Computed values

With HSE, we obtain for AlGaAsP (space group R3m, no. 160) a calculated lowest direct bandgap of 2.10 eV.

Calculations on Rb₂AsS₃ (space group P2₁/c, no. 14) with HSE yield a calculated energy gap of 2.91 eV.

Calculations on RuCo₃Lu₂ (space group R3̄m, no. 166) (double counting: fixed, bands: pbesol, kelvin: 600) with PBEsol+DMFT at 600 K with a fixed double counting yield a minimum of the magnetic-ion character at the VBM and at the CBM (DMFT, 0 if gapless or if the gap is set by a wide band) of 0.00 %.

Calculations on ilmenite-type zinc metasilicate(0001) surface with r²SCAN yield an IP of 6.19 eV.

Calculations on AlMg₂AgSe₄ (space group I4̄2m, no. 121) with r2SCAN+rVV10 yield a mass per unit volume of 4.12 g/cm³, a formation energy ΔE_cp relative to the most competing phases of 10 meV per atom and an atomisation energy per atom of 3.75 eV atom⁻¹.

With G0W0 from HSE06, we obtain for Nb₃AlO₉ (space group C2/c, no. 15) a minimum direct G0W0 band gap (HSE06 starting point) of 6.23 eV and a G0W0 offset of the lowest direct gap above the band gap (HSE06 starting point) of 0.00 eV.

Calculations on zabuyelite (dilithium carbonate) (space group C2/c, no. 15) with r²SCAN yield a mass per unit volume of 2.12 g/cm³, a formation energy ΔE_cp relative to the most competing phases of -230 meV per atom and an atomisation energy per atom of 5.24 eV atom⁻¹. In experiments on Li2CO3 (C2/c), the density is 2.11 g/cm³ (273 K).

Calculations on Sr3Si4P6 (space group P21/m) with r²SCAN yield an E_f of -0.78 eV atom⁻¹.

Calculations on the (011) surface of AgAlTeSe (space group I212121) with r²SCAN yield a surface formation energy of 0.31 J m-2.

Calculations on CdCl2 (space group R-3m) with rev-vdW-DF2 yield a cell volume per atom of 25.0 Å^3/atom. As measured, it has a volume of 24.94 Å³/atom (diffraction).

Calculations on Mg3In (space group P63/mmc) with r²SCAN yield a shear modulus G of 13.8 GPa and a Young modulus of 37.5 GPa.

Calculations on Cd₂AgLi₆ (space group R3̄m, no. 166) with r²SCAN yield a net magnetization of 0.00 Bohr magnetons per atom.

Calculations on MgWRu2 (space group Fm-3m) with r²SCAN yield a mass per unit volume of 11.74 g/cm³, a formation energy ΔE_cp relative to the most competing phases of -95 meV per atom, an atomisation energy per atom of 5.74 eV atom⁻¹ and a DOS at E_F of 0.10 per eV per atom.

Calculations on SnAg₂K₂Se₄(102̄) surface (space group P2/c, no. 13) with r2SCAN+rVV10 yield a surface formation energy of 0.38 J m-2.

With r²SCAN, we obtain for La2InO2 (space group I4/mmm) an E_f of -2.66 eV atom⁻¹.

Calculations on FeSiB (space group C2/m, no. 12) with r²SCAN yield a net magnetization of 0.00 Bohr magnetons per atom.

Calculations on MoCs₂I₆(331) surface (space group Fm3̄m, no. 225) with r2SCAN+rVV10 yield a work function φ of 5.68 eV.

With r2SCAN+rVV10, we obtain for Hg2Cd2ZnTe5 (space group Cm) a net magnetization of 0.00 Bohr magnetons per atom.

With r²SCAN, we obtain for AgAsF₆ (silver(I) hexafluoroarsenate) (space group Fm3̄m, no. 225) a cell volume per atom of 18.1 Å^3/atom.

Calculations on SnBeAg₂Te₄ (space group I4̄, no. 82) with r2SCAN+rVV10 yield a mass per unit volume of 5.95 g/cm³, a formation energy ΔE_cp relative to the most competing phases of 23 meV per atom and an atomisation energy per atom of 3.18 eV atom⁻¹.

Calculations on Ga₃Fe₅Ge₂(001) surface (space group P4/mmm, no. 123) with r²SCAN yield a surface formation energy of 0.96 J m-2.

Calculations on cubic NbSrO₃(110) surface with r²SCAN yield a work function φ of 2.86 eV.

With HSE, we obtain for CaKAsO₄ (space group Cmcm, no. 63) a calculated energy gap of 5.76 eV.

With r²SCAN, we obtain for Sc₆SbSe₅(101̄) surface (space group C2/m, no. 12) a work function φ of 3.26 eV.